Na2La2Ti3O10 (I4/mmm): calculated and measured properties

### Lattice constant c
| source | value | notes |
|---|---|---|
| PBEsol | 28.48 Å | calculated |
| r²SCAN | 28.59 Å | calculated |
| lab | 28.574 Å | diffraction |
| lab | 28.538 Å | powder XRD |

### Lattice constant a
| source | value | notes |
|---|---|---|
| PBEsol | 3.829 Å | calculated |
| r²SCAN | 3.843 Å | calculated |
| lab | 3.835 Å | diffraction |